Simulation summary

crystal; symmetry; system; functional; remark; result; experiment
Ti4Si3Ge; Fmmm; -; PBEsol; -; volume 14.5 Å^3/atom; -
Pt2AgZn; P4/mmm; -; PBEsol; -; calculated band-gap energy 0.00 eV; -
Sb2Se3; Pnma; -; PBE+D3(BJ); -; volume 26.3 Å^3/atom; volume 27.09 Å³/atom (diffraction)
InScN2; P3m1; (0001) in-plane biaxial strain of +2%, no out-of-plane cell relaxation; PBE; -; CBM effective mass 0.19 m0; -
KScTi2O6; P4/mmm; -; MACE-MPA-0+D3(BJ) (machine-learned potential); -; lowest optical-branch frequency at the BZ center (negative for an imaginary mode) -263.6 cm⁻¹; -
Ge2Si3; C2/m; -; PBE; doubtful; CBM effective mass 0.28 m0; -
TiWN2; P3m1; -; SevenNet-l3i5 (machine-learned potential); -; formation enthalpy -0.78 eV per atom; -
Co2Ni2GeSi3; Pm; +3% biaxial strain in the (001) plane, other dimensions held; SevenNet-0 (machine-learned potential); -; "ΔE vs. the undeformed cell 26.33 meV atom⁻¹; average in-plane stress (σ_xx + σ_yy)/2 (tensile > 0) 10.54 GPa"; -